Simulation summary

HSEsol run on CrLiS2 (C2/m, no. 12), 6 GPa finished: largest spin moment on one atom = 2.925 μB [expt.: CrLiS2 (P-3m1) at ambient pressure: ordered moment 2.26 μB (powder, for Cr, neutron diffraction)]
r²SCAN+rVV10 run on AgIrO6Pd2 (R3, no. 146) finished: volume = 11.6 Å³ per atom
r²SCAN+D3(BJ) run on S5Se2TeZr4 (P3m1, no. 156), 2 GPa finished: lattice constant a = 3.604 Å, lattice constant c = 24.56 Å, density = 4.874 g/cm³, mean distance to the nearest neighbour = 2.626 Å, shortest distance from Se to its first shell of neighbours = 2.678 Å, longest distance from Se to its first shell of neighbours = 2.678 Å
MACE-MPA-0 (machine-learned potential) run on WCuAl (Imma) finished: volume = 13.6 Å³ per atom
rev-vdW-DF2 run on Mo3Se6TaTe2 (P-6m2, no. 187) finished: density of states within about 0.4 eV of the Fermi level = 0.268 states/eV per atom
vdW-DF2 run on Hf2OSn (Fdd2, no. 43), 2 GPa finished: theoretical band gap = 0.00 eV
mBEEF run on B1 plutonium antimonide, (001) biaxial strain, ε∥ = +2.25%, ε⊥ = 0 finished: density of states within about 0.2 eV of the Fermi level = 3.305 states/eV per atom, mean Fermi velocity = 0.802 10⁵ m/s, spin polarisation near the Fermi level = 95.71 %, largest spin moment on one atom = 5.213 μB, energy relative to the unstrained cell = 13.26 meV/atom, mean in-plane stress, positive in tension = 2.970 GPa [expt.: unstrained PuSb (NaCl type, Fm-3m): ordered moment 0.75 μB (for Pu, ferromagnetic phase)]
r2SCAN run on BiCa2GaS5 (Cmc2_1, no. 36), 6 GPa finished: volume = 20.8 Å³ per atom
PBEsol run on MoTe4V2 (C2/m, no. 12) (remark: doubtful) finished: density = 7.466 g/cm³, mean distance to the nearest neighbour = 2.690 Å, lattice constant a = 13.10 Å, lattice constant b = 4.090 Å, lattice constant c = 6.934 Å, β of the conventional cell = 122.0 °
mBEEF run on La2FeIr4Ge3 (P-4m2) (remark: not the ground state) finished: net moment = 0.26 μB per atom
PBEsol run on Ni9ScY2 (R-3m, no. 166) finished: energy of formation = -0.39 eV per atom
r2SCAN run on Cd5S5SeZn (Cm, no. 8) finished: volume = 24.9 Å³ per atom
PBEsol+DMFT run on LaNa2O6Ru (Fm-3m, no. 225) finished: largest lasting moment of a d shell in the paramagnet = 0.456 μB, largest instantaneous moment of a d shell = 1.754 μB, mass enhancement of the quasiparticles = 1.248
optB88-vdW run on B2 W0.5Mo0.5 (Pm-3m, no. 221), +2% (001) biaxial strain finished: lowest optical phonon at the zone centre (negative if imaginary) = 158.3 cm⁻¹
optB86b-vdW run on Ag3La4Rh (Pmm2, no. 25) finished: density of states within about 0.2 eV of the Fermi level = 0.933 states/eV per atom
PBEsol run on Ca4BiTe2Br (I4/mmm) finished: volume = 31.1 Å³ per atom